Calculated properties

YZr₃Al₈ [R3m, No. 160]
functional: SOGGA
atomic volume: 18 Å3/atom

Al₂CO [I4̄2d, No. 122]
functional: HSE06
atomic volume: 11 Å3/atom

Ta₂NbRu [P4/mmm, No. 123]
functional: PET-OMAD-S (machine-learned potential)
atomic volume: 16 Å3/atom

SrZnO₂ [R3̄m, No. 166], pressure: 12 GPa
functional: PBEsol+D3(BJ)+U
atomic volume: 15 Å3/atom
expt.: SrZnO2 (Pnma) at ambient pressure: volume 13.90 Å³/atom (diffraction)

Nb₃WMo₄ [P4/mmm, No. 123]
functional: r2SCAN+rVV10
atomic volume: 16 Å3/atom

TaZrWMo [F4̄3m, No. 216]
functional: PBEsol
atomic volume: 17 Å3/atom

Sn₃SiGe₄ [Cm, No. 8], pressure: 1 GPa
functional: HSE06
atomic volume: 27 Å3/atom

CdSb₂ [I4₁22, No. 98], ε_biax = +0.75% in the (110) plane
functional: PBEsol
atomic volume: 31 Å3/atom

SrLa₂ [I4/mmm, No. 139]
functional: PBEsol
atomic volume: 39 Å3/atom

AgSe [C2/m, No. 12]
functional: optB88-vdW
remark: doubtful: it relaxed to a cell whose proportions differ from the given one's by over 8%
atomic volume: 21 Å3/atom

CaGaSi [Pmmm]
functional: PBEsol
atomic volume: 21 Å3/atom

InGaAs₂ [Cm, No. 8], ε_biax = +0.75% in the (001) plane
functional: r2SCAN
atomic volume: 26 Å3/atom

GaAl₃PAs₃ [Cm, No. 8], ε_biax = -1% in the (010) plane
functional: PET-OMAD-S (machine-learned potential)
atomic volume: 22 Å3/atom

Hf2TaRu [P4/mmm]
functional: OFR2
atomic volume: 18 Å3/atom

Pt₂AgAu₅ [I4/mmm, No. 139], uniaxially strained by -1% along [110]
functional: PET-OMAD-S (machine-learned potential)
atomic volume: 16 Å3/atom

MgSO₄ [Cmcm, No. 63], pressure: 7.5 GPa
functional: r2SCAN
atomic volume: 10 Å3/atom
expt.: MgSO4 (Cmcm) at ambient pressure: volume 10.96 Å³/atom (4 K, diffraction)